First-principles data

Experimentally, MgMoO4 (C2/m) has an optical gap of 4.97 eV (the energy at which the edge's Urbach tails converge, from 100 to 500 K, by optical absorption, on a single crystal). wolframite-type MgMoO4 was studied in BLYP, where its theoretical max. energy gap near E_F equals 2.685 eV and its theoretical ε(lowest unoccupied) − ε(highest occupied) equals 2.685 eV.

MgScIrNi (F-43m) was studied in DFT (r2SCAN), where its cell parameter a equals 6.243 Å, its crystallographic density D_x equals 8.741 g/cm^3, its mean nearest-neighbour distance equals 2.703 Å and its minimum atomic pair distance r_min equals 2.703 Å.

Within DFT (r2SCAN), ruthenium incorporated on the indium sublattice (RuIn) in delafossite CuInO2 (1 in every 7 substituted) is found to have a total spin magnetic moment of the cell of 1 Bohr magnetons and a max. atomic spin moment m_s of 0.865 Bohr magnetons.

Within DFT (PBEsol), a neutral missing ruthenium atom (VRu) (8-fold site) in rhombohedral Mo2Ru4CuAl (R-3m) (32-atom supercell) is found to have a N(E) within ~0.4 eV of E_F of 0.463 states/eV per atom.